Ca₂HfSnO₆ in C2/m, No. 12 was studied in LDA (remark: without LO-TO splitting), where its top zone-centre optical mode equals 788 1/cm.
W₃CrO₁₂ in Pmm2, No. 25 was studied in SevenNet-l3i5 (machine-learned potential) (remark: without LO-TO splitting), where its top zone-centre optical mode equals 1038 1/cm.
AgCu₂In in F4̄3m, No. 216 was studied in PET-MAD-S 1.6 (machine-learned potential) (remark: without LO-TO splitting), where its top zone-centre optical mode equals 173 1/cm.
Within PET-OMat-S (machine-learned potential), IrCo₃ in Pm3̄m, No. 221 (at the lattice parameters of TaCo₃) (remark: without LO-TO splitting) is found to have a top zone-centre optical mode of 196 1/cm.
Within MACE-MPA-0 (machine-learned potential), Si₂TeO₃ in C2, No. 5 (remark: without LO-TO splitting) is found to have a top zone-centre optical mode of 939 1/cm.
In experiments on ScN (Fm-3m), the highest zone-centre phonon is 340.7 cm⁻¹ (film, spectroscopic ellipsometry). Within PBEsol, rock-salt scandium mononitride in Fm3̄m, No. 225 (+2.4% uniaxial deformation along [110]) (remark: without LO-TO splitting) is found to have a top zone-centre optical mode of 326 1/cm.
Within EAM (force field), PtPdAu₆ in P4/mmm, No. 123 (remark: without LO-TO splitting) is found to have a top zone-centre optical mode of 141 1/cm.
RuPt2NiSi4 in Pm was studied in MACE-MPA-0 (machine-learned potential) (remark: without LO-TO splitting), where its top zone-centre optical mode equals 404 1/cm.
Si₂GeO₆ in C2, No. 5 (+0.8% biaxial strain parallel to (010)) was studied in PBE (remark: without LO-TO splitting), where its top zone-centre optical mode equals 1087 1/cm.
Within SevenNet-l3i5 (machine-learned potential), Cr₄ZnSiC₂ in P6̄m2, No. 187 (remark: without LO-TO splitting) is found to have a top zone-centre optical mode of 605 1/cm.
GeSiO4 in I-4m2 was studied in PBEsol (remark: without LO-TO splitting), where its top zone-centre optical mode equals 863 1/cm.
Within PBE, L10 PdPt (remark: without LO-TO splitting) is found to have a top zone-centre optical mode of 200 1/cm.
Sn₃SiO₈ in C2/m, No. 12 was studied in PBE (remark: without LO-TO splitting), where its top zone-centre optical mode equals 749 1/cm.
NbRu₂Ti in Fm3̄m, No. 225 was studied in LDA (remark: without LO-TO splitting), where its top zone-centre optical mode equals 226 1/cm.
MnFe₃ in C2/m, No. 12 was studied in MEAM (force field) (remark: without LO-TO splitting), where its top zone-centre optical mode equals 247 1/cm.
orthorhombic iron diselenide (+3% [001] uniaxial strain, lateral dimensions fixed) was studied in MACE-MPA-0 (machine-learned potential) (remark: without LO-TO splitting), where its top zone-centre optical mode equals 229 1/cm.
Experimentally, BeBr2 (Ibam) has a highest zone-centre phonon of 585 cm⁻¹ (powder, Raman spectroscopy). Within r²SCAN+D3(BJ), α-beryllium bromide (remark: without LO-TO splitting) is found to have a top zone-centre optical mode of 598 1/cm.
Experimentally, unstrained Bi2Se3 (R-3m) has a highest zone-centre phonon of 180 cm⁻¹ (bulk A1g(2) mode, cooled in He-flow cryostat, Raman scattering). rhombohedral bismuth triselenide in R3̄m, No. 166 (+3% (0001) biaxial strain, out-of-plane dimension fixed) was studied in PET-OMat-S+D3(BJ) (machine-learned potential) (remark: without LO-TO splitting), where its top zone-centre optical mode equals 159 1/cm.
Pb₂SSe in R3̄m, No. 166 (+1.5% (0001) biaxial strain, out-of-plane dimension fixed) was studied in PBEsol (remark: without LO-TO splitting), where its top zone-centre optical mode equals 181 1/cm.
SrSc₂TiO₆ in R32, No. 155 was studied in SevenNet-l3i5 (machine-learned potential) (remark: without LO-TO splitting), where its top zone-centre optical mode equals 726 1/cm.
Within MACE-MPA-0 (machine-learned potential), Co₂NiSi₆ in I4/mmm, No. 139 (+1% uniaxial deformation along [100]) (remark: without LO-TO splitting) is found to have a top zone-centre optical mode of 366 1/cm.
Within vdW-DF-cx, a sheet of PbFI (-1.5% biaxial strain in its plane) (remark: without LO-TO splitting) is found to have a top zone-centre optical mode of 341 1/cm.
Within PBEsol, Hf₃ZrO₈ in P4̄m2, No. 115 (remark: without LO-TO splitting) is found to have a top zone-centre optical mode of 669 1/cm.
Within PET-OMat-S (machine-learned potential), aluminium sulphide (Al₂S₃) in Cc, No. 9 (remark: without LO-TO splitting) is found to have a top zone-centre optical mode of 491 1/cm.